Computed values

MgHfZrZn [P4mm], (110) surface, 6.5 Å thick film by EV93 => WF 3.26 eV
Nb5VW4 [P4/mmm] by SevenNet-0 (machine-learned potential) => single-crystal elastic constant C44 28.94 GPa, isotropic Poisson ratio (VRH) 0.428, longitudinal acoustic velocity (polycrystalline average) 4.774 km/s, transverse sound velocity vt of the polycrystalline aggregate 1.692 km/s, Debye temperature derived from elastic moduli 223.3 K
In2Sn7 [P-31m], (10-10) surface, 14.8 Å thick film by LDA (remark: doubtful: it includes the strain energy of another functional's geometry) => surface energy σ 0.56 J m⁻²
RhPt3 [R-3m], (11-20) surface, 6.9 Å thick film by HSE06 => WF 4.85 eV
Ga4BNP4 [Cm] by LDA => computed energy band gap 0.39 eV
PdAgSn2, (11-20) film, ~10 Å thick by r²SCAN => electronic density of states near the Fermi level (within about 0.2 eV) 0.410 states/eV per atom
Pd8CuGe2 [Immm] by PET-OMat-S (machine-learned potential) => heat of formation -0.34 eV atom⁻¹
CuAgB2C8N8 [F-43m] by HSE06 => computed energy band gap 4.80 eV
Ru2Co2CuAl5 [P4/mmm], (110) surface, 4.2 Å thick film by r²SCAN (remark: doubtful) => total magnetic moment per atom 0.32 μ_B/atom
BaPt2InSn [P2_1/m], (010) surface, 9.3 Å thick film by r²SCAN => electronic density of states near the Fermi level (within about 0.2 eV) 0.497 states/eV per atom
HfAgZn [P4/nmm] by PBEsol => K0 117 GPa
Bi2Sb2Ga2Te9, germanium substituting for antimony in a sheet, 1 out of 4 by r²SCAN => ΔE_sub 0.82 eV
MnPd [P4/mmm] by PBEsol (remark: not the ground state) => volume per atom 14.4 A^3/atom [expt.: volume = 14.84 Å³/atom (diffraction)]
Pd15AuIn4 [P4/mmm] by PBEsol => electronic density of states near the Fermi level (within about 0.4 eV) 0.817 states/eV per atom
Ca6CuPd2Au3 [Cmmm] by SevenNet-0 (machine-learned potential) => K0 49 GPa
YbZnSn, (11-20) film, about 9 Å thick, with In for the outermost Sn by r²SCAN => WF 3.98 eV
WPt6Au [P4/mmm], palladium substituting for gold, 1 out of 4 by HSE06 => electronic density of states near the Fermi level (within about 0.4 eV) 0.518 states/eV per atom
CsLaSTe [R3m], (11-20) surface, 8.9 Å thick film by optB88-vdW => conduction band minimum below the vacuum level 2.22 eV
Nb2Ti3C5 [C2/m] by SevenNet-l3i5 (machine-learned potential) => Voigt–Reuss–Hill shear modulus 174.3 GPa, Young's modulus E in the Hill approximation 430.4 GPa, isotropic Poisson ratio (VRH) 0.234, longitudinal acoustic velocity (polycrystalline average) 9.133 km/s, transverse sound velocity vt of the polycrystalline aggregate 5.378 km/s, Debye temperature derived from elastic moduli 804.5 K
CaMg2Zn9 [C2/m] by GAM => electronic density of states near the Fermi level (within about 0.4 eV) 0.272 states/eV per atom
Heusler FeCo2Ge [Fm-3m], indium substituting for iron, 1 out of 8 by PBEsol+DMFT => maximum long-time d-shell magnetic moment in the paramagnetic phase 2.576 μ_B, largest instantaneous d-shell magnetic moment 2.761 μ_B
Pd2Te3 [R-3c], (10-11) surface, 8.6 Å film by HSE06 => computed energy band gap 0.00 eV
Tl2PdCuF6 [I4/mmm], neutral fluorine self-interstitial, calculated in a cell of 30 atoms by mBEEF (remark: doubtful: the average over energy may be far from the value at the Fermi level itself, and can even change the other way) => electronic density of states near the Fermi level (within about 0.4 eV) 0.283 states/eV per atom
NaLi2Ba3SbBi2 [Amm2] by WC => CBM effective mass 0.26 m_e
CoCu2 [P2/m], (001) surface, 6.2 Å thick film by HSE06 (remark: doubtful: the run may have ended in a false, metastable or unconverged electronic or spin state) => total magnetic moment per atom 0.71 μ_B/atom
TiNb5C2N4 [P1], B substituting for C (next to 6 Nb), 1 in 8 by PBEsol => electronic density of states near the Fermi level (within about 0.4 eV) 0.423 states/eV per atom
Zn6Se4TeS [C222] by PBEsol => volume per atom 22.7 A^3/atom
Na3LiC4N4 [Pm] by LDA (remark: doubtful) => CBM effective mass 3.23 m_e
fluorite-type PtAl2 [Fm-3m], (311) surface, 10.7 Å thick film by r²SCAN => WF 4.38 eV
MgLaYAg [P4mm], (110) surface, 10.6 Å film by vdW-DF-C09 => electronic density of states near the Fermi level (within about 0.2 eV) 1.147 states/eV per atom
V2GaC MAX phase, molybdenum substituting for vanadium, 1 out of 16 by MVS => electronic density of states near the Fermi level (within about 0.4 eV) 0.533 states/eV per atom
SrS3 [Aea2], (010) surface, 4.0 Å thick film by PBEsol => VBM depth below vacuum 4.77 eV